Calculated properties

| Formula | Space group | System | Method | Remark | Magnetization M [μ_B/atom] | experiment |
|---|---|---|---|---|---|---|
| CoPb2TeO6 | No. 225 | - | WC | not the ground state | 0.30 | - |
| Co2OS | R-3m | spins ferromagnetic | r2SCAN | - | 0.80 | - |
| ordered Mg0.5Cd0.5CuO2 | No. 6 | Pm-type order, 46% pairs of dissimilar atoms | PBE+D3 | - | 0.17 | - |
| YCoS3 | No. 221 | - | PBEsol | doubtful | 0.07 | - |
| Ca2FeNbO6 | No. 25 | - | r2SCAN | - | 0.47 | - |
| MgCuZn4O6 | No. 156 | under 8 GPa | PBE+D3(BJ) | doubtful: the run may have ended in a false, metastable or unconverged electronic or spin state | 0.00 | - |
| isoferroplatinum (FePt3) | - | - | rSCAN | not the ground state | 1.21 | FePt3 (disordered, Fm-3m): saturation moment per atom = 1 μB (disordered by plastic deformation, 24.9 at.% Fe) |
| Mn2TeO4 | No. 14 | - | PBE+U | - | 0.00 | - |
| CaLaNiO4 | No. 63 | - | r2SCAN | - | 0.14 | - |
| PbFe2SnO6 | No. 123 | under 1.5 GPa | PBE | - | 0.66 | - |
| TiMo2ReS8 | P3m1 | +1% biaxial strain in the (0001) plane | PBE+D3(BJ) | - | 0.05 | - |
| SnGeRhVTe6 | - | free-standing 2D crystal | optB86b-vdW | - | 0.20 | - |
| FeNi2 | No. 63 | - | PBE | - | 1.35 | FeNi2 (alloy, Fm-3m): saturation moment per atom = 1.444 μB (2 K, SQUID) |
| Sr2SbVO6 | No. 123 | - | PBEsol | - | 0.15 | - |
| MoSn2S6 | C2/m | -3.6% biaxial strain in the (001) plane, other dimensions held | LDA | doubtful: the run may have ended in a false, metastable or unconverged electronic or spin state | 0.04 | - |
| Ca2RhO4 | Cmce | - | LDA | - | 0.00 | - |
| FeNbS4 | No. 187 | - | rVV10 | - | 0.28 | - |
| MnP-type FeP | No. 62 | (001) biaxial strain, ε = -1% | PBE | - | 0.00 | - |
| Fe4Co5Ni | P4/mmm | +3% uniaxial strain along [100], other dimensions held | PBEsol | - | 1.99 | - |
| Fe2CoPd | Pmmm | -1% biaxial strain in the (010) plane | PBEsol | - | 1.91 | - |
| MnZn4 | No. 229 | uniaxial strain ∥ [001]: +2%, transverse dimensions constant | PBEsol | not the ground state | 0.00 | - |
| ordered Na0.5Li0.5VO3 | No. 15 | - | r2SCAN | - | 0.00 | - |
| WV3Se7Te | No. 156 | in the unit cell of WMo3Se7Te | r²SCAN+rVV10 | - | 0.25 | - |
| CeZn5 | P6/mmm | +2.4% biaxial strain in the (11-20) plane | r2SCAN | - | 0.17 | - |
| SrCo2As2 | I4/mmm | +2.25% shear strain between [001] and [110] | PBE | - | 0.18 | - |
| TiMoCu | F-43m | - | WC | - | 0.77 | - |
| FeRhNi2 | No. 25 | in the unit cell of FeCoNi2 | optB86b-vdW | - | 1.10 | - |
| LiRu2Tl | I4/mmm | - | PBEsol | - | 0.34 | - |
| CoCu | P63/mmc | - | BLYP | - | 0.78 | - |
| AgFeO2 | No. 166 | - | PBEsol | - | 0.26 | - |
| FeNi3B2 | No. 42 | +3% [010] uniaxial strain | PBEsol | not the ground state | 0.35 | - |
| FeCoNi2 | No. 47 | (001) biaxial strain, ε = -3% | revPBE | - | 1.39 | - |